Simulation summary

Calculations on Mg5HgO6 (space group P-3m1, #164) with HSE (remark: doubtful: it includes the strain energy of another functional's geometry) yield a formation energy per atom of -2.29 eV atom⁻¹.

Calculations on MgLu3N (space group Pm-3m, #221) with TM yield a V/N of 21.1 Å³/atom.

With HSE, we obtain for monoclinic HfO2 ([100], [010] shear strain component = +4.5%) a calculated minimum direct energy gap of 5.757 eV. Measurements on unstrained HfO2 (monoclinic, P21/c) find a smallest direct gap of 5.61 eV (powder, 300 K, diffuse reflectance).

With B1WC, we obtain for NbOClBr2 (space group C2, #5) (-2.4% axial strain in the [100] direction) a calculated minimum direct energy gap of 3.154 eV.

Calculations on Cd3ZnSe2Te2 (space group R3m, #160) with HSE yield a formation energy per atom of -0.67 eV atom⁻¹.

With mBJ, we obtain for Ti3Pt3Ge2Pb (space group I-4m2, #119) a harmonic mean of the directional hole effective masses of 0.649 m_e.

With LDA, we obtain for BeHgS2 (space group R3m, #160) a formation energy per atom of -0.58 eV atom⁻¹.

With PBEsol+D3, we obtain for Sr4O3F2 (space group C2/m) a V/N of 18.2 Å³/atom.

With PET-OMat-S (machine-learned potential), we obtain for Ag2HgSnTeSe3 (space group Cm, #8) a formation energy per atom of -0.22 eV atom⁻¹.

With HSE, we obtain for NbVAl (space group Imma, #74) a calculated band-gap energy of 0.00 eV.

Calculations on Ta2IrCo3 (space group R-3m, #166) with GGA-PBEsol yield a magnetic moment per atom of 0.24 μB/atom.

Calculations on Al3PAs2 (space group I-4m2) (-2% biaxial strain in the (001) plane) with M05-2X yield a calculated minimum direct energy gap of 4.840 eV.

With r²SCAN, we obtain for ScZrIr2 (space group Fm-3m, #225) a formation energy per atom of -1.02 eV atom⁻¹.

Calculations on Pb4CdSTe4 (space group R3m, #160) with HSE yield a V/N of 31.5 Å³/atom.

Calculations on Ca2Zn2SeTe3 (space group Cm, #8) with GGA-PBEsol yield a V/N of 28.7 Å³/atom.

Calculations on Ti3MoC3N (space group R3m) with rev-vdW-DF2 (remark: doubtful: it includes the strain energy of another functional's geometry) yield a formation energy per atom of -1.00 eV atom⁻¹.

Calculations on SrPd2SiAs (space group I4mm, #107) with HSE12s yield an average DOS within approximately ±0.2 eV of the Fermi level of 0.340 states/eV per atom.

Calculations on Ba2CaPbTe4 (space group P2/m, #10) with HSE yield a calculated band-gap energy of 2.55 eV.

With GGA-PBEsol, we obtain for MgZn4SeS2Te2 (space group Cm, #8) a V/N of 23.9 Å³/atom.

Calculations on InAl2NP2 (space group Cm) with HSE yield a calculated band-gap energy of 0.79 eV.

Calculations on Sc4AsS4 (space group I4/m) with TM yield a V/N of 19.9 Å³/atom.

With r²SCAN, we obtain for Ba2RhPd (space group R3m, #160) a V/N of 38.0 Å³/atom.

With GW (G₀W₀@HSE06), we obtain for GaAlNP (space group Cc, #9) a calculated band-gap energy of 2.69 eV.

Calculations on AuGeAs2 (space group C2/m, #12) (at p = 5 GPa) with HISS+SOC yield a calculated band-gap energy of 0.00 eV.